The (101) surface of V8Mo (I4/mmm) (5.6 Å film) was studied in N12, where its calculated energy gap equals 0.00 eV.
Ga<sub>2</sub>Pd<sub>2</sub>LaBa(11-20) (P-3m1) (thickness t = 4.5 Å) was studied in DFT-HSE06, where its calculated energy gap equals 0.00 eV.
Ag<sub>4</sub>AuPd(010) (C2/m) (thickness t = 4.1 Å) was studied in DFT-r2SCAN, where its calculated energy gap equals 0.00 eV.
The (11-20) surface of GaAl3As2Sb2 (P3m1) (8.3 Å film) was studied in DFT-r2SCAN, where its calculated energy gap equals 1.63 eV.
SrHOBr(11-20) (P6<sub>3</sub>mc) (thickness t = 4.1 Å) was studied in HISS, where its calculated energy gap equals 6.10 eV.
NiRu<sub>2</sub>Sc<sub>3</sub> (P4/mmm) was studied in DFT-r2SCAN, where its calculated energy gap equals 0.00 eV.
Within PBEsol+DMFT, MnKTe<sub>2</sub>(100) (I-4m2) (thickness t = 4.3 Å) is found to have a calculated energy gap of 0.00 eV.
RuPu(110) (Pm-3m) (thickness t = 9.4 Å) was studied in DFT-r2SCAN (remark: doubtful), where its calculated energy gap equals 0.00 eV.
Hf<sub>2</sub>Sb(001) (I4/mmm) (thickness t = 9.4 Å) was studied in HLE17, where its calculated energy gap equals 0.00 eV.
Within DFT-PBEsol, TaVP2O10 (P4mm) is found to have a calculated energy gap of 1.40 eV.
A sheet of InGeTe (R-3m) (1 layer) was studied in rVV10, where its calculated energy gap equals 0.00 eV.
The (010) surface of HfZr4CN4 (Imm2) (4.6 Å film) was studied in DFT-r2SCAN, where its calculated energy gap equals 0.00 eV.
Within DFT-PBEsol, a (100) surface slab of CuIr<sub>2</sub>Nb (t<sub>film</sub> ≈ 8 Å, surface ∥ parent {110}_tet, Zn replacing the outermost Cu) is found to have a calculated energy gap of 0.00 eV.
Within DFT-HSE06, a (010) surface slab of CuP<sub>4</sub> (thickness ≈ 7 Å) is found to have a calculated energy gap of 0.00 eV.
Within DFT-r2SCAN, CdCu<sub>2</sub>GeS<sub>4</sub> (I-42m) is found to have a calculated energy gap of 0.77 eV. Experiment gives CdCu2GeS4 (Pmn21) a band gap of 2.04 eV (powder, external quantum efficiency edge).
GaIr<sub>2</sub>Sr<sub>2</sub>Si (P4mm) was studied in DFT-PBEsol, where its calculated energy gap equals 0.00 eV.
ZnZr<sub>6</sub>Sb<sub>2</sub>(10-10) (P-62m) (thickness t = 19.8 Å) was studied in DFT (LDA), where its calculated energy gap equals 0.00 eV.
A (101) surface slab of Ag<sub>4</sub>RuY<sub>5</sub> (about 10 Å thick, orientation given in the ordered crystal's axes, with zinc in place of the outermost silver) was studied in DFT-r2SCAN, where its calculated energy gap equals 0.00 eV.
InAg<sub>2</sub>Mg<sub>8</sub>(010) (Imm2) (thickness t = 14.2 Å) was studied in DFT-HSE06, where its calculated energy gap equals 0.00 eV.
Within r2SCAN+SOC, PdHg (P213) is found to have a calculated energy gap of 0.00 eV.
Within HSE06+D3(BJ), W<sub>5</sub>S<sub>7</sub>Se<sub>3</sub> (Cm) is found to have a calculated energy gap of 1.53 eV. Experiment gives WS1.4Se0.6 (alloy, P63/mmc) an optical gap of 1.81 eV (1 layer, micro-photoluminescence peak).
In<sub>5</sub>NiPd<sub>6</sub>(001) (Immm) (thickness t = 6.5 Å) was studied in BEEF-vdW, where its calculated energy gap equals 0.00 eV.
Sc6Zn2CS (C2/m) was studied in vdW-DF3-opt2, where its calculated energy gap equals 0.00 eV.
The (001) surface of BaPtGa (P213) (10.2 Å film) was studied in r2SCAN+rVV10+SOC, where its calculated energy gap equals 0.00 eV.
A 2D form of Bi<sub>2</sub>ScSbTe<sub>6</sub> (Pm) (2-layer) was studied in HSE06+D3, where its calculated energy gap equals 0.93 eV.
The (11-20) surface of YCuP (P-6m2) (7.8 Å film) was studied in DFT-HSE06, where its calculated energy gap equals 0.00 eV.
Within DFT (LDA), MoMgCaBaO<sub>6</sub> (F-43m) is found to have a calculated energy gap of 2.01 eV.
Within HISS, InPdRhY(110) (F-43m) (thickness t = 9.4 Å) is found to have a calculated energy gap of 0.00 eV.
Within BLYP, a (010) film of Pd6AuZn2 (about 11 Å thick ({001} on the underlying tetragonal axes), with Pt for the outermost Pd) is found to have a calculated energy gap of 0.00 eV.
Al<sub>2</sub>Zn<sub>4</sub>Ca(101) (I4/mmm) (thickness t = 8.2 Å) was studied in DFT-HSE06, where its calculated energy gap equals 0.00 eV.
Within r2SCAN+SOC, PdRu<sub>6</sub>Nb<sub>5</sub>(001) (Immm) (thickness t = 12.7 Å) is found to have a calculated energy gap of 0.00 eV.
CuAgYLa(110) (P4mm) (thickness t = 7.5 Å) was studied in DFT-PBEsol, where its calculated energy gap equals 0.00 eV.